Q: What does DFT-PBEsol give for a neutral native germanium interstitial (Geᵢ) in ordered La₄Ge₂.₅Sn₀.₅ [I4̄] (supercell of 28 atoms)?
A: The electronic density of states near the Fermi level (within about 0.4 eV) is 0.654 states/eV per atom.

Task: estimate the DFT-r2SCAN result for ordered Ba₀.₅Ca₀.₅Te₂ [P4/nbm].
Answer: volume 35.4 Å³ per atom

Task: estimate the DFT-PBEsol result for the (100) surface of Rb2MgCl2I2 [I4/mmm] (5.1 Å film).
Answer: electron affinity 2.13 eV

Q: What does DFT-PBEsol give for CuCaO₂ [Cmmm]?
A: The electronic density of states near the Fermi level (within about 0.4 eV) is 0.187 states/eV per atom, the polycrystalline shear modulus in the Voigt-Reuss-Hill approximation is 70.96 GPa, the Hill Young's modulus EH is 181.0 GPa, the Hill-averaged Poisson ratio is 0.276, the longitudinal acoustic velocity (polycrystalline average) is 6.834 km/s and the transverse sound velocity vt of the polycrystalline aggregate is 3.803 km/s.

Task: estimate the DFT-PBEsol result for Cu₂LaP₂ [I4/mmm].
Answer: elastic stiffness coefficient c33 128.9 GPa, elastic stiffness coefficient c44 45.31 GPa, Hill-averaged Poisson ratio 0.302, longitudinal acoustic velocity (polycrystalline average) 5.154 km/s, transverse sound velocity vt of the polycrystalline aggregate 2.743 km/s and Debye characteristic temperature from elastic data 359.5 K

In experiments on Ni3Si (Pm-3m), the formation enthalpy is -149.1 kJ/mol (298 K).
Q: What does DFT (LDA) give for L12 Ni₃Si (remark: doubtful: it includes the strain energy of another functional's geometry)?
A: The E_form is -0.54 eV/atom.

Task: estimate the r2SCAN+D3(BJ) result for a 2D slab of ordered MoS₀.₅SeTe₀.₅ [C2/m] (2-layer-thick film).
Answer: IP 5.80 eV

Task: estimate the DFT-HSE06 result for the (001) surface of Rb3Mn2Br7 [I4/mmm] (13.6 Å film) (remark: not the ground state).
Answer: magnetic moment per atom 0.83 μ_B/atom

Q: What does DFT-PBEsol give for TbHO2 [P21/m]?
A: The volume is 11.0 Å³ per atom.

In the lab, NiMoO4 (C2/m) shows an ordered moment of 1.45 μB (for Ni, 1.5 K, neutron powder diffraction).
Task: estimate the PBEsol+SOC result for alpha-NiMoO4 [C2/m].
Answer: max. atomic spin moment ms 1.512 μB and largest orbital moment magnitude on any atom 0.149 μB

Experiment gives KBr (Fm-3m) an ionisation energy of 8.37 eV (photoelectric threshold).
Task: estimate the PBEsol+D3(BJ) result for the (001) surface of rock-salt KBr [Fm-3m] (9.8 Å film).
Answer: IP 5.72 eV

Q: What does DFT-PBEsol give for HfSrSb₂ [R3̄m]?
A: The E_form is -0.75 eV/atom.

Task: estimate the DFT (LDA) result for a neutral H interstitial in Ba3AgSb2O9 [P-3m1] (45-atom cell) (remark: doubtful: a missing or small moment may come from starting with too little spin, or none).
Answer: electronic density of states near the Fermi level (within about 0.4 eV) 0.219 states/eV per atom

Task: estimate the TASK result for Pb₃MgS₃Se [Cm].
Answer: conduction-band effective mass 0.28 m0

Task: estimate the DFT-r2SCAN result for the (112̄0) surface of Ga₂InB₂P₅ [R3m] (film 7.3 angstroms in thickness).
Answer: IP 5.32 eV

Q: What does rVV10 give for CaS₂O₆ [R3]?
A: The elastic stiffness coefficient c33 is 20.66 GPa, the elastic stiffness coefficient c44 is 1.93 GPa and the Hill-averaged Poisson ratio is 0.302.

Q: What does r2SCAN+D3(BJ)-ATM give for a cadmium dopant on an indium site (Cd_In) in InAg₂MgF₇ [Imma] (1 out of 4)?
A: The ΔE_sub is 2.55 eV.

Task: estimate the HSE06+D3(BJ) result for W3VS4Te4 [P3m1] (remark: doubtful).
Answer: electronic density of states near the Fermi level (within about 0.4 eV) 0.075 states/eV per atom

Task: estimate the DFT-r2SCAN result for the (010) surface of WUC₂ [Pnma] (film 8.0 angstroms in thickness).
Answer: electron work function 3.33 eV

Measurements on Fe3O4 (Fd-3m) find an ordered moment of 3.7 μB (powder, for Fe, 298 K, B (octahedral) site, room temperature uncertain).
Task: estimate the DFT (LDA) result for Fe₃O₄ [I4₁/amd].
Answer: electronic density of states near the Fermi level (within about 0.4 eV) 1.227 states/eV per atom, spin polarization near the Fermi level -21.13 % and max. atomic spin moment ms 3.684 μB

Task: estimate the MACE-MPA-0 (machine-learned potential) result for a neutral cobalt vacancy defect (Vac_Co) in Co₂IrMo [P4/mmm] (32-atom host supercell, chemical potentials taken from the elemental phases).
Answer: formation energy 2.00 eV

Task: estimate the DFT-HSE06 result for the (100) surface of Ni₅Mg [Cmmm] (film 10.7 angstroms in thickness) (remark: doubtful: the run may have ended in a false, metastable or unconverged electronic or spin state).
Answer: electron work function 4.00 eV

Q: What does rSCAN give for Ge substituting for As (next to 1 Cs, 3 K and 7 Rb) in CsRb3K2As2 [P3m1] (1 in 8) (remark: doubtful: it includes the strain energy of another functional's geometry)?
A: The ΔE_sub is 2.26 eV.

Q: What does DFT-HSE06 give for the (001) surface of Hf₅N₄ [I4/m] (film 9.1 angstroms in thickness)?
A: The electronic density of states near the Fermi level (within about 0.2 eV) is 0.339 states/eV per atom.

Task: estimate the DD-r2SCANH result for a neutral Ga-on-Al antisite (site 1 of 3) in ScGa2Al3N6 [P3m1] (36-atom cell).
Answer: calculated largest spacing between adjacent energy levels near the Fermi level 4.635 eV and calculated energy separation between the highest filled and lowest empty states 4.635 eV

Task: estimate the DFT-r2SCAN result for AlNi₄Y₂Ge₃ [P4̄m2].
Answer: electronic density of states near the Fermi level (within about 0.4 eV) 0.576 states/eV per atom

Task: estimate the DFT-PBEsol result for Ga₃B₁₅P₁₆O₂ [Cm] (dopants close together).
Answer: electronic density of states near the Fermi level (within about 0.4 eV) 0.058 states/eV per atom

Q: What does r2SCAN+SOC give for a neutral Al-on-Si antisite in PtAl4Si [R-3m] (24-atom cell, from the pure elements)?
A: The formation energy is 0.34 eV.

Task: estimate the rev-vdW-DF2 result for a neutral selenium vacancy defect (Vac_Se) in ordered GaTe₀.₅Se₀.₅ [P6̄m2] (32-atom host supercell, chemical potentials taken from the elemental phases) (remark: doubtful: the cell, or its vacuum, may be too small for this result).
Answer: formation energy 2.76 eV

Task: estimate the PET-OMAD-S (machine-learned potential) result for neutral gallium on the silver site (Ga_Ag) (site 2 of 4) in Ga₃Ag₅Sr₂ [P4̄m2] (30-atom host supercell, chemical potentials taken from the elemental phases).
Answer: formation energy -0.40 eV

Task: estimate the SOGGA result for the (001) surface of Nb2V2C3 [C2/m] (10.0 Å film) (remark: doubtful: it includes the strain energy of another functional's geometry).
Answer: surface energy σ 2.61 J/m^2

Q: What does BEEF-vdW give for the (001) surface of Ir₃W [Pmmn] (film 9.6 angstroms in thickness) (remark: doubtful: it includes the strain energy of another functional's geometry)?
A: The surface energy σ is 2.89 J/m^2.